In2Nb (P4/mmm) was studied in r²SCAN, where its cell parameter a equals 3.001 Å, its lattice parameter c equals 7.198 Å, its theoretical density equals 8.260 g/cm^3 and its average nearest-neighbor distance equals 2.900 Å.
CuZnIrTi (F-43m) was studied in RPA@r²SCAN, where its E_form equals -0.28 eV per atom.
Within GGA-PBEsol, MoBaO4 (I41/amd) is found to have a Hill-averaged shear modulus GH of 15.04 GPa, a VRH Young's modulus of 41.48 GPa, an energy relative to the I41/a phase of 23.36 meV/atom, an isotropic Poisson ratio (VRH) of 0.379 and a polycrystalline longitudinal sound velocity of 4.188 km s⁻¹.
Within HISS, PtCoO2 (R-3m) is found to have a calculated band-gap energy of 0.00 eV. Measurements on it find a band gap of 0 eV (delafossite 3R, metallic, no gap).